| Compound | Space group | System | Theory | Remark | Result | experiment |
|---|---|---|---|---|---|---|
| SrTiCl6 | P42/m | - | r2SCAN+rVV10 with independent particles and HSE06's gap, at 589 nm | - | birefringence at 589 nm, if that lies below the direct gap 0.041; refractive index at 589 nm, if that lies below the direct gap 2.01 | - |
| perovskite LaInO3 | - | - | r2SCAN | - | electronic permittivity 4.48; lowest optical vibration at Γ 75 cm⁻¹; highest vibration at Γ, with the longitudinal shift 611 cm⁻¹ | - |
| HgSO4 | Pmn21 | - | r2SCAN | - | density 6.39 g/cm³; energy above competing phases -65 meV/atom; cohesive energy 3.60 eV/atom | density = 6.47 g/cm³ (rhombic, 293 K) |
| CsLa2CuSe4 | #63 | - | r2SCAN | without LO-TO splitting | top optical phonon 200 cm-1 | - |
| Ag3BiI6 | #149 | - | HSE06 | - | volume 40.7 Å³/atom | - |
| Ca(N3)2 | #70 | - | r2SCAN | - | electronic permittivity 3.01; lowest optical vibration at Γ 63 cm⁻¹; highest vibration at Γ, with the longitudinal shift 2258 cm⁻¹ | - |
| BaN6 | #176 | wavelength: 800, thickness: 10 | PBEsol, from the optical spectrum | - | plasma energy of the free electrons 1.26 eV | - |
| LuIn8P9S36 | #82 | - | r2SCAN+rVV10 | without LO-TO splitting | top optical phonon 568 cm-1 | - |
| LiPdF2 | #166 | - | r2SCAN | - | energy of formation -2.12 eV/atom | - |
| KSnCl3 | #11 | - | r2SCAN+rVV10 | - | density 2.95 g/cm³; energy above competing phases 15 meV/atom; cohesive energy 3.32 eV/atom | - |
| YBr2 | #139 | - | r2SCAN+rVV10, from the optical spectrum | - | plasma energy of the free electrons 2.98 eV | - |
| CsUVO6 | #57 | - | r2SCAN | - | electronic permittivity 3.82; lowest optical vibration at Γ -18 cm⁻¹; highest vibration at Γ, with the longitudinal shift 1043 cm⁻¹; largest principal Born charge of V 7.81 e; largest principal refractive index 2.10 | - |
| GaBr2O4(ClO2) | #1 | - | r2SCAN | without LO-TO splitting | top optical phonon 824 cm-1 | - |
| AgO | #14 | - | r2SCAN | - | volume 13.5 Å³/atom | volume = 13.25 Å³/atom (diffraction) |
| LiBa2CuAs2 | Pmma | - | r2SCAN | - | energy of formation -1.03 eV/atom | - |
| Y2CdGe2 | #127 | - | r2SCAN | - | density 6.47 g/cm³; energy above competing phases -38 meV/atom; cohesive energy 4.24 eV/atom; states at Fermi level 0.29 per eV per atom | - |